Calculated properties

[HSE] Ag2AlBS4 (space group I-4, #82): high-frequency dielectric constant = 5.70, refractive index (RI) = 2.39, optical birefringence = 0.088, sub-gap reflectivity R = 0.168, electronic polarizability αe = 21.7 Å³ per formula unit
[HSE] MgMoO4 (space group P2/c): high-frequency dielectric constant = 4.02, refractive index (RI) = 2.01, optical birefringence = 0.264, sub-gap reflectivity R = 0.112, electronic polarizability αe = 8.77 Å³ per formula unit; vs experiment: MgMoO4 (C2/m): refractive index 1.84 (powder, at 589 nm, greatest principal value, grain immersion in white light)
[HSE] Ca4V2O9 (space group P-3c1, #165): high-frequency dielectric constant = 4.07, refractive index (RI) = 2.02, optical birefringence = 0.012, sub-gap reflectivity R = 0.114, electronic polarizability αe = 22.6 Å³ per formula unit
[r²SCAN] MgZn2F6 (space group P42/mnm): high-frequency dielectric constant = 2.25, ionic contribution to the dielectric constant = 4.38, refractive index (RI) = 1.50, optical birefringence = 0.027, sub-gap reflectivity R = 0.040, electronic polarizability αe = 7.13 Å³ per formula unit
[r²SCAN] Aurivillius-phase CaBi2Ta2O9 (space group Cmc21, #36): high-frequency dielectric constant = 5.19, ionic contribution to the dielectric constant = 54.8, refractive index (RI) = 2.28, optical birefringence = 0.024, sub-gap reflectivity R = 0.152, electronic polarizability αe = 26.1 Å³ per formula unit
[r²SCAN] Cu2HgSiSe2S2 (space group Fmm2, #42): high-frequency dielectric constant = 9.54, ionic contribution to the dielectric constant = 5.35, refractive index (RI) = 3.09, optical birefringence = 0.304, sub-gap reflectivity R = 0.261, electronic polarizability αe = 29.5 Å³ per formula unit
[r²SCAN] ScF3 (space group Pm-3m): high-frequency dielectric constant = 2.12, ionic contribution to the dielectric constant = 5.29, refractive index (RI) = 1.46, optical birefringence = 0.000, sub-gap reflectivity R = 0.035, electronic polarizability αe = 4.25 Å³ per formula unit; vs experiment: refractive index 1.4 (single crystal, refractometry at 589 nm)
[r²SCAN] alpha-PbO2-type SnO2: high-frequency dielectric constant = 4.21, ionic contribution to the dielectric constant = 7.44, refractive index (RI) = 2.05, optical birefringence = 0.042, sub-gap reflectivity R = 0.119, electronic polarizability αe = 4.39 Å³ per formula unit; vs experiment: SnO2 (P42/mnm): electronic permittivity 4.05 (average over crystal directions); SnO2 (cassiterite, P42/mnm): refractive index 2.029 (single crystal, at 589 nm, mean of the principal indices), size of the birefringence 0.098 (at 589 nm)
[r²SCAN] Li4Ta3NbO12 (space group R3, #146): high-frequency dielectric constant = 4.72, ionic contribution to the dielectric constant = 33.2, refractive index (RI) = 2.17, optical birefringence = 0.004, sub-gap reflectivity R = 0.137, electronic polarizability αe = 27.8 Å³ per formula unit
[HSE] MgSn(PO4)2 (space group C2/m, #12): high-frequency dielectric constant = 2.82, refractive index (RI) = 1.68, optical birefringence = 0.031, sub-gap reflectivity R = 0.064, electronic polarizability αe = 12.3 Å³ per formula unit
[HSE] Sr2CoPN (space group P21/m): high-frequency dielectric constant = 8.15, refractive index (RI) = 2.85, optical birefringence = 1.030, sub-gap reflectivity R = 0.231, electronic polarizability αe = 17.7 Å³ per formula unit
[r2SCAN and r2SCAN+rVV10] SnO (space group Cmce, #64) (remark: has imaginary modes): high-frequency dielectric constant = 7.20, refractive index (RI) = 2.68, optical birefringence = 0.320, sub-gap reflectivity R = 0.209, electronic polarizability αe = 5.68 Å³ per formula unit, maximum polar-mode LO frequency ωLO = 576 cm-1; vs experiment: SnO (P4/nmm): refractive index 2.78 (at 589 nm)